| formula | space group | case | method | result | measured |
|---|---|---|---|---|---|
| C9H8ClNO3 | P-1 | at 6 GPa | HSE06+D3 | unit-cell parameter a 6.125 angstrom; length of lattice vector b 6.881 angstrom; lattice parameter c 10.30 angstrom; theoretical density 1.920 g/cm^3; mean distance to the closest neighbouring atom 1.161 angstrom; shortest N–X distance (X in the first shell) 1.267 angstrom | C9H8ClNO3 (P-1): a = 6.796, b = 7.386, c = 10.817 Å (single crystal, 120 K, single-crystal X-ray diffraction, on the paper's own axes) |
| orthorhombic Pd$_{3}$Au | Cmmm, orthorhombic | - | r²SCAN | unit-cell parameter a 5.596 angstrom; length of lattice vector b 7.960 angstrom; lattice parameter c 2.796 angstrom; theoretical density 13.77 g/cm^3; mean distance to the closest neighbouring atom 2.796 angstrom; shortest Au–X distance (X in the first shell) 2.796 angstrom | - |
| orthorhombic Pb$_{3}$Sn$_{3}$C$_{4}$Ge$_{2}$ | Pmm2, orthorhombic | uniaxial strain ε = -1% along [100] | r²SCAN | unit-cell parameter a 3.807 angstrom; length of lattice vector b 3.942 angstrom; lattice parameter c 16.91 angstrom; theoretical density 7.662 g/cm^3; mean distance to the closest neighbouring atom 2.351 angstrom; shortest Ge–X distance (X in the first shell) 2.561 angstrom | - |
| monoclinic Ga$_{2}$Sr$_{3}$As$_{4}$ | C2/m, monoclinic | uniaxial strain ε = +0.5% along [010] | r²SCAN | unit-cell parameter a 14.25 angstrom; length of lattice vector b 4.270 angstrom; lattice parameter c 10.26 angstrom; theoretical density 4.699 g/cm^3; mean distance to the closest neighbouring atom 2.651 angstrom; shortest As–X distance (X in the first shell) 2.406 angstrom | unstrained Ga2Sr3As4 (C2/c): density 4.847 g/cm³ (single crystal, 200 K, calculated from X-ray cell) |
| HfZr2N | Cmc21 | - | r²SCAN | unit-cell parameter a 3.232 angstrom; length of lattice vector b 17.01 angstrom; lattice parameter c 5.199 angstrom; theoretical density 8.711 g/cm^3; mean distance to the closest neighbouring atom 2.241 angstrom; shortest N–X distance (X in the first shell) 2.191 angstrom | - |
| tetragonal NbAu$_{3}$Te$_{4}$ | P$\bar{4}$2m, tetragonal | - | r²SCAN | unit-cell parameter a 6.140 angstrom; lattice parameter c 6.122 angstrom; theoretical density 8.593 g/cm^3; mean distance to the closest neighbouring atom 2.720 angstrom | - |
| monoclinic CuAgSe$_{6}$ | C2/m, monoclinic | - | r2SCAN+rVV10 | unit-cell parameter a 14.58 angstrom; length of lattice vector b 3.758 angstrom; lattice parameter c 7.221 angstrom; theoretical density 5.482 g/cm^3; mean distance to the closest neighbouring atom 2.381 angstrom; conventional unit cell angle β 98.83 degrees | - |
| C40 moly disilicide | - | uniaxial strain ε = -1.5% along [0001] | HSE | unit-cell parameter a 4.590 angstrom; lattice parameter c 6.450 angstrom; theoretical density 6.440 g/cm^3; mean distance to the closest neighbouring atom 2.519 angstrom; shortest Mo–X distance (X in the first shell) 2.532 angstrom; distance from Mo to its farthest first-shell neighbor 2.675 angstrom | unstrained MoSi2 (CrSi2 type, hexagonal, P6222): a = 4.596, c = 6.55 Å (300 K); unstrained MoSi2 (β, CrSi2 type, P6222): density 6.32 g/cm³ |
| trigonal ordered Sn$_{0.5}$Ge$_{0.4375}$Si$_{0.0625}$ | P3m1, trigonal | biaxial ε$_{∥}$ = +1.5%, (11$\bar{2}$0) plane | r²SCAN | unit-cell parameter a 4.352 angstrom; lattice parameter c 28.92 angstrom; theoretical density 5.268 g/cm^3; mean distance to the closest neighbouring atom 2.621 angstrom; shortest Si–X distance (X in the first shell) 2.625 angstrom; distance from Si to its farthest first-shell neighbor 2.656 angstrom | - |
| monoclinic AgAu$_{6}$Nb | C2/m, monoclinic | - | r²SCAN | unit-cell parameter a 9.057 angstrom; length of lattice vector b 4.162 angstrom; lattice parameter c 8.354 angstrom; theoretical density 16.44 g/cm^3; mean distance to the closest neighbouring atom 2.864 angstrom; conventional unit cell angle β 117.5 degrees | - |
| orthorhombic InLuS$_{3}$ | Cmc2$_{1}$, orthorhombic | - | r2SCAN+D3(BJ) | unit-cell parameter a 3.967 angstrom; length of lattice vector b 19.40 angstrom; lattice parameter c 6.448 angstrom; theoretical density 5.166 g/cm^3; mean distance to the closest neighbouring atom 2.493 angstrom | - |
| tetragonal AgPd$_{2}$Cr | P4/mmm, tetragonal | - | GGA-PBEsol | unit-cell parameter a 3.979 angstrom; lattice parameter c 3.734 angstrom; theoretical density 10.47 g/cm^3; mean distance to the closest neighbouring atom 2.729 angstrom; shortest Pd–X distance (X in the first shell) 2.729 angstrom; distance from Pd to its farthest first-shell neighbor 2.814 angstrom | - |